Q: What does LAK give for W in Im-3m?
A: The calculated band gap is 0.00 eV.
Experiment gives it a band gap of 0 eV (a metal, no gap).